DFT results

Al2PSb (P3m1), (11-20) surface, 8.2 Å film
functional: r2SCAN+D3(BJ)
CBM depth below vacuum: 3.84 eV

AlCHf₃ (Cmcm, No. 63)
functional: r²SCAN
V/N: 17.2 Å³/atom

TaSnS2Se2 (Pm), sheet, 2 layers
functional: r2SCAN+rVV10
density of states within about 0.2 eV of the Fermi energy: 0.384 states/eV per atom

AsBrTa (R3m, No. 160)
functional: PBE+D3(BJ)
V/N: 21.6 Å³/atom

Ga₂InO₆Sc (R3, No. 146)
functional: GGA-PBE
bulk modulus K: 163 GPa

Sn3SiGe2C2 (Cmm2)
functional: GGA-PBE
heat of formation: 0.55 eV per atom

CuAl₂ (copper dialuminide) (I4/mmm, No. 139), silver atom occupying a copper lattice site, site fraction 1/9
functional: PBE+D3(BJ)
substitution energy E_sub: 0.49 eV

BiI₂S₂Sb (Pmn2₁, No. 31), two-dimensional (2D) nanosheet, 1 ML
functional: PBE+D4
hole effective mass (harmonic mean over directions): 0.966 mₑ

BaSi (barium monosilicide) (Cmcm, No. 63), (0 0 1) facet, slab thickness = 6.1 Å
functional: GGA-PBEsol
density of states within about 0.2 eV of the Fermi energy: 1.098 states/eV per atom

SSeW (P3̄m1, No. 164), two-dimensional (2D) nanosheet, 3L
functional: PET-OMat-S (machine-learned potential)
remark: doubtful: it includes the strain energy of another functional's geometry
cleavage energy: -0.17 J m-2

WMoSe2Te2 (P-6m2), Cl substituting for Se, 1 in 8
functional: rev-vdW-DF2
substitution energy E_sub: 0.64 eV

ordered LiTa₀.₅Nb₀.₅O₃ (R3, No. 146), neutral lithium-site vacancy (site 2 of 2), relative to the pure elements, supercell of 40 atoms
functional: MACE-MPA-0 (machine-learned potential)
defect formation energy: 3.78 eV

smithsonite (zinc carbonate) (R3̄c, No. 167), neutral native carbon interstitial, relative to the pure elements, supercell of 40 atoms
functional: GGA-PBEsol
defect formation energy: 4.80 eV

wurtzite gallium phosphide(101̄0) slab (P6₃mc, No. 186), slab thickness = 6.7 Å
functional: GGA-PBE
CBM depth below vacuum: 3.77 eV
measured: GaP (cubic, F-43m): electron affinity = 4 eV

L10 CuNi
functional: DFT-LDA
remark: doubtful
density of states within about 0.4 eV of the Fermi energy: 1.066 states/eV per atom
alloy formation energy referenced to the Fm3̄m phases of nickel and copper: 43.24 meV/atom

HfTiS4 (Pc)
functional: PET-MAD-S 1.6 (machine-learned potential)
modulus of rigidity (Hill average): 45.54 GPa
Hill Young's modulus EH: 118.7 GPa

Ag₃Ga (Pm3̄m, No. 221), zinc atom occupying a gallium lattice site, site fraction 1/8
functional: r²SCAN
a: 4.072 Å
avg. dopant–NN distance (12 neighbors): 2.870 Å
per-atom volume change ΔV/V0: -0.538 %

ordered Ta₀.₈Nb₀.₂N (P6̄m2, No. 187), molybdenum atom occupying a niobium lattice site, site fraction 1/4
functional: SevenNet-0 (machine-learned potential)
substitution energy E_sub: 1.55 eV

HfZrC2 (R-3m), (11-20) surface, 5.0 Å film
functional: PET-OMat-S (machine-learned potential)
E_surf: 3.33 J m-2

YCu (Pm-3m)
functional: PET-OMAD-S (machine-learned potential)
polycrystalline longitudinal sound velocity: 4.312 km s⁻¹
transverse acoustic velocity vT in polycrystalline form: 2.311 km s⁻¹
ΘD (elastic): 282.7 K
measured: YCu (Pnma): Debye temperature = 260 K (calorimetric, calorimetry 2-80 K)

Al₃AsP₂(0 1 0) slab (Imm2, No. 44), slab thickness = 5.9 Å
functional: PW91
CBM depth below vacuum: 5.19 eV

Cu2ZnSnS4 (I-4), under -0.8% of biaxial strain in the (001) plane
functional: HSE
remark: doubtful
theoretical largest spacing between adjacent energy levels near the Fermi level: 1.344 eV

Ge₂Mn₂Th (I4/mmm, No. 139)
functional: GGA-PBEsol
V/N: 16.9 Å³/atom

AlIn₂N₇Sc₄ (R3m, No. 160), neutral nitrogen-site vacancy (site 4 of 7), supercell of 42 atoms
functional: GGA-PBE
remark: doubtful
net magnetic moment of the simulation cell (spin only): 0.355 Bohr magnetons
largest local spin magnetic moment μ_spin: 0.035 Bohr magnetons

TiTaVMoSi8 (Pmm2)
functional: PET-MAD-S 1.6 (machine-learned potential)
modulus of rigidity (Hill average): 72.07 GPa
Hill Young's modulus EH: 186.5 GPa
max. Γ phonon freq. (computed cell): 465.3 1/cm

CeZrO2S2 (R3m), sheet, 1 layer
functional: DFT-LDA
remark: doubtful
ionization energy: 7.48 eV

Be2YNbSiGe (P3m1), Sb substituting for Si, 11.1% Sb
functional: r²SCAN
density of states within about 0.4 eV of the Fermi energy: 0.237 states/eV per atom

ordered CdS₀.₅Se₀.₅ (R3m, No. 160)
functional: GGA-PBEsol
V/N: 26.5 Å³/atom

CdO₃Zn₂ (P3m1, No. 156)
functional: HSE
theoretical largest spacing between adjacent energy levels near the Fermi level: 1.402 eV
theoretical ε(lowest unoccupied) − ε(highest occupied): 1.402 eV

cubic perovskite barium titanate, zirconium atom occupying a titanium lattice site, site fraction 1/8
functional: PW91
theoretical largest spacing between adjacent energy levels near the Fermi level: 1.825 eV
theoretical ε(lowest unoccupied) − ε(highest occupied): 1.825 eV
measured: undoped BaTiO3 (Pm-3m): band gap = 3.41 eV (thermal gap from high-temperature equilibrium conductivity (above 600 C), conductivity minimum vs PO2)

MoS₄Se₂W₂ (P3m1, No. 156)
functional: r2SCAN+rVV10
theoretical largest spacing between adjacent energy levels near the Fermi level: 0.790 eV
theoretical ε(lowest unoccupied) − ε(highest occupied): 0.790 eV

Ge7Si3 (R3m), neutral Ge vacancy (site 3 of 7), 30-atom cell
functional: r²SCAN
theoretical ε(lowest unoccupied) − ε(highest occupied): 0.000 eV